Q: What does PBEsol give for CoIr₃Sb₄Te₄ (R3, rhombohedral) ((0001) biaxial strain, ε_∥ = +2.4%, ε_⊥ = 0) (remark: without LO-TO splitting)?
A: The highest zone-center phonon frequency is 216 cm-1.

Q: What does rev-vdW-DF2 give for TlBiS₂ (R-3m, rhombohedral) (at p = 2 GPa)?
A: The volume is 26.5 Å³/atom.
In experiments on TlBiS2 (R-3m) at ambient pressure, the volume is 26.59 Å³/atom (295 K, diffraction).

Q: What does r²SCAN give for Ti₄GaGe (P4/mmm, tetragonal)?
A: The resistivity from phonons at 300 K (in the basal plane) is 41.88 μΩ cm, the resistivity from phonons at 300 K (along c) is 81.27 μΩ cm, the electron-phonon coupling constant λ is 0.292 and the electrons' mean free path at 300 K is 6.390 nm.

Task: estimate the RPA@r2SCAN result for ScRhZn₃Cd (R3m, rhombohedral) (remark: doubtful: the cell and its end members may not have kept one structure).
Answer: energy of mixing from ScRhZn4 and ScRhCd4 in the F-43m structure 34.07 meV/atom

Task: estimate the HSE06 result for RbLaSeTe (R3m, rhombohedral).
Answer: formation energy -1.86 eV/atom

Task: estimate the CAM-B3LYP result for Cu₂CdGeS₂Se₂ (Fmm2, orthorhombic).
Answer: bulk modulus 65 GPa

Q: What does N12 give for SnHfSi₂O₈ (P2/m, monoclinic)?
A: The volume is 9.8 Å³/atom.

Task: estimate the HSE06 result for Pt₃S₂SeOTe₂ (Cm, monoclinic) (remark: doubtful: it includes the strain energy of another functional's geometry).
Answer: formation energy -0.34 eV/atom